Computed values

Hf4ZnN2S (space group P-6m2) / HSE06 hybrid DFT / calculated band gap 0.00 eV
Ag₂SrCdCl₆ (space group R3, No. 146) / rev-vdW-DF2 / calculated band gap 2.11 eV
TiAgCo₄ (space group F4̄3m, No. 216) / PBEsol+DMFT / calculated band gap 0.00 eV
VCrPt₄ (space group Pmmm, No. 47) / HISS / calculated band gap 0.00 eV
LiCuGa₂Se₄ (space group I4̄2m, No. 121), uniaxial strain ∥ [100]: -0.5% / r2SCAN meta-GGA / calculated band gap 0.89 eV
Fr2NbSeBr5 (space group I4mm) / r²SCAN+D3(BJ)-ATM / calculated band gap 1.55 eV
Cu2CdGeSSe3 (space group Cm), at 3 GPa / LAK / calculated band gap 0.75 eV
PtPd₃ (space group R3̄m, No. 166) / HSE06 hybrid DFT / calculated band gap 0.00 eV
Mg2PtAg (space group Fm-3m) / DFT-LDA / calculated band gap 0.00 eV
Lu₂Tl₂SSe₃ (space group P3m1, No. 156) / ωB97X / calculated band gap 5.33 eV
BaSr2Ca3 (space group P4/mmm) / AM05 / calculated band gap 0.00 eV
LaRh₂GaGe (space group I4mm, No. 107) / r2SCAN meta-GGA / calculated band gap 0.00 eV
GaAlN2 (space group P3m1), -1.2% biaxial strain in the (10-10) plane / LC-ωPBE / calculated band gap 9.77 eV
MoP (space group P-6m2), +2.4% uniaxial strain along [1-100], other dimensions held / HSE06 hybrid DFT / calculated band gap 0.00 eV [experiment: unstrained MoP (P-6m2): band gap 0 eV (a metal, no gap)]
LiCa2AgBr6 (space group R3), +3% uniaxial strain along [1-100] / GLLB-SC / calculated band gap 5.62 eV
CaPdAg₄ (space group F4̄3m, No. 216), biaxially strained by +1% in the (111) plane, cell otherwise fixed / HSE06 hybrid DFT / calculated band gap 0.00 eV
ZnIn3PTe4 (space group P1) / HSE06 hybrid DFT / calculated band gap 1.59 eV
AgAlSe2 (space group P42/m) / HSE06 hybrid DFT / calculated band gap 3.41 eV [experiment: AgAlSe2 (chalcopyrite, I-42d): band gap 2.55 eV]
NaYO₂ (space group P6₃/mmc, No. 194), uniaxial strain ∥ [112̄0]: +2% / r²SCAN+SOC / calculated band gap 4.51 eV
InAlN2 (space group P3m1), +1% biaxial strain in the (11-20) plane, other dimensions held / GW (G0W0 from r²SCAN) / calculated band gap 2.01 eV [experiment: Al0.5In0.5N (alloy, wurtzite, P63mc): optical gap 2.56 eV (film, sputtered on sapphire, degenerate n-type 10^20-10^21 cm-3, Burstein-Moss shifted)]
keutschite (AgCu₂AsS₄) / HSE06 hybrid DFT / calculated band gap 1.45 eV
YAgGa₂Al (space group F222, No. 22) / DFT (PBEsol) / calculated band gap 0.00 eV
WTaS₂Se₂ (space group P6̄m2, No. 187) / HSE06+D3(BJ) / calculated band gap 0.00 eV
InSe (space group R3̄m, No. 166) / PBEsol0 / calculated band gap 1.59 eV [experiment: InSe (phase not stated): band gap 1.2 eV (approximate)]
CaAl2C2 (space group P-3m1), -3.6% biaxial strain in the (0001) plane, other dimensions held / PBE0 / calculated band gap 2.27 eV
SrZnCdF₆ (space group P312, No. 149), biaxially strained by +2% in the (0001) plane, cell otherwise fixed / AM05 / calculated band gap 4.32 eV
In₅ScN₆ (space group P31m, No. 157) / HSE12+SOC / calculated band gap 2.00 eV
YCu3P2 (space group P-3m1) / DFT (PBEsol) / calculated band gap 0.00 eV
BaCaSi₄ (space group C222₁, No. 20) / DFT-LDA / calculated band gap 0.00 eV
MgTa₂S₆ (space group Imm2, No. 44) / HSE06 hybrid DFT / calculated band gap 0.69 eV
Cd₃Se₂Te (space group Pmm2, No. 25) / GW (G0W0 from PBEsol) / calculated band gap 0.98 eV
SiBiTe₃ (space group P3̄1m, No. 162) / LC-ωPBE / calculated band gap 4.90 eV [experiment: SiBiTe3 (R-3): band gap 0.25 eV (infrared absorption edge)]